- Ti₂GeSSe₅ in P3m1: LDA volume 19.9 Å³ per atom
- PdPtGe in P6₃mc: r²SCAN+D3(BJ)-ATM volume 15.8 Å³ per atom
- CsCl-type RhAl, under biaxial strain of -3% in the (110) plane: rev-vdW-DF2 volume 13.0 Å³ per atom
- Co₂AgAl in P3m1, uniaxial strain ∥ [11̄00]: +1%: GGA-PBEsol volume 13.1 Å³ per atom
- Li₃ReO₄ in I4̄2m, P = 10 GPa: GGA-PBEsol volume 9.3 Å³ per atom
- Nb₄N₅ in I4/m, under biaxial strain of +1.6% in the (001) plane: HSEsol volume 11.1 Å³ per atom; vs experiment: unstrained Nb4N5 (I4/m): volume = 11.28 Å³/atom (diffraction)
- ScZr3N4 in Cmmm: HSE06 volume 11.7 Å³ per atom
- YScAg₄ in C2/m, under biaxial strain of +0.5% in the (010) plane: LDA volume 18.7 Å³ per atom
- Cs₂AgTaSe₄ in Fddd: r²SCAN volume 36.3 Å³ per atom
- TaAu₃Zn₂ in P4/mmm: r²SCAN+SOC volume 16.1 Å³ per atom
- Mg₂In₃GaO₈ in R3̄m: r²SCAN volume 12.2 Å³ per atom
- Ba2LaTaO6 in C2/m: HSE06 volume 16.1 Å³ per atom
- Hf3TaC4 in Pmmm: PET-OMAD-S (machine-learned potential) volume 11.8 Å³ per atom
- Cd₂Zn₃SSe₄ in R3m, under biaxial strain of -3% in the (112̄0) plane: r²SCAN+rVV10 volume 23.3 Å³ per atom
- ordered Hg₀.₂₅Zn₀.₇₅S in Amm2: PET-OMAD-S (machine-learned potential) volume 20.6 Å³ per atom
- HgBe₃S₃Se in R3m: GGA-PBEsol volume 17.2 Å³ per atom